First-principles data

[HSE06] MgTiTa2O8 (No. 3): calculated band gap = 4.44 eV
[PBEsol] HfTaN2 (P-6m2), on the lattice of HfMoN2: calculated band gap = 0.00 eV
[mBJ] BNO4 (No. 82): calculated band gap = 8.38 eV
[HSEsol] Sc2AlBiO6 (No. 146): calculated band gap = 3.90 eV
[B3LYP] sphalerite-type CdTe: calculated band gap = 1.66 eV; vs experimental value: band gap 1.4 eV (p-type electrode)
[HSEsol] MgZn5Se3Te3 (No. 156): calculated band gap = 1.60 eV
[PBE0] Cu2ZnSnS3Se (No. 1), +3.6% uniaxial strain along [010]: calculated band gap = 1.82 eV
[HSE06@PBE] Zn2SSe (No. 115): calculated band gap = 2.74 eV
[PBEsol+D3(BJ)] vacancy-ordered double perovskite Rb2SnCl6: calculated band gap = 2.29 eV; vs experimental value: optical gap 4.42 eV (powder, diffuse reflectance)
[HSE06@PBE] SnGe3Se4 (No. 6): calculated band gap = 1.06 eV
[PW91] NaHZnSiO4 (No. 19): calculated band gap = 3.60 eV
[vdW-DF] LiCaAlF6 (No. 162): calculated band gap = 2.14 eV; vs experimental value: LiCaAlF6 (Li2ZrF6 type, P-31c): band gap 12.65 eV
[HSE06@PBE] Si2N2O (No. 36), +3% uniaxial strain along [010]: calculated band gap = 6.33 eV
[HSE06] Ba2CaSn3O9 (No. 164): calculated band gap = 2.83 eV
[r²SCAN] ZrSnGe4Si2O16 (No. 8), -2.4% uniaxial strain along [001], other dimensions held: calculated band gap = 3.17 eV
[PBE] TaNbC2 (No. 187), +2.4% biaxial strain in the (10-10) plane: calculated band gap = 0.00 eV
[PBEsol] HfTi3O8 (No. 65), on the lattice of GeTi3O8: calculated band gap = 2.06 eV
[PBE0] magnesite (MgCO3) (No. 167): calculated band gap = 7.90 eV
[HSEsol] Sn6Bi3I2Cl (C2/m), at 0.5 GPa: calculated band gap = 0.00 eV
[PBEsol] Sr10Ge3Si3 (No. 22), -1.5% biaxial strain in the (100) plane: calculated band gap = 0.00 eV
[LDA] BiGaSe2Te (No. 156), at 0.5 GPa: calculated band gap = 0.00 eV
[WC] InAlPSb (Pmm2), +0.75% biaxial strain in the (010) plane: calculated band gap = 0.23 eV
[HSE06@PBE] Y2O2Se (No. 164): calculated band gap = 3.20 eV
[PBE] matlockite-type BaFCl (No. 129), at 1.5 GPa: calculated band gap = 5.40 eV
[GW (G0W0 from PBEsol)] cubic AlF3, -3% biaxial strain in the (001) plane, other dimensions held: calculated band gap = 12.68 eV; vs experimental value: unstrained AlF3 (R-3c): band gap 11.0 eV (approximate value)
[RPBE] osbornite (TiN), -1% biaxial strain in the (001) plane: calculated band gap = 0.00 eV; vs experimental value: unstrained TiN (rock-salt (B1), Fm-3m): band gap 0 eV (a metal, no gap)
[PBE] AlVS4, free-standing 2D crystal: calculated band gap = 0.00 eV
[PBE0] In4GaAlAs6 (No. 156): calculated band gap = 1.19 eV
[PBE] FeNi5 (No. 164), at 2 GPa: calculated band gap = 0.00 eV
[PBEsol] SnSi7 (No. 156), +1.2% uniaxial strain along [0001]: calculated band gap = 0.00 eV
[PBE] WMo3Se4Te4 (No. 44), +1.5% biaxial strain in the (010) plane: calculated band gap = 0.66 eV
[PBE] TaNbN2 (Pm), -2% biaxial strain in the (001) plane: calculated band gap = 0.00 eV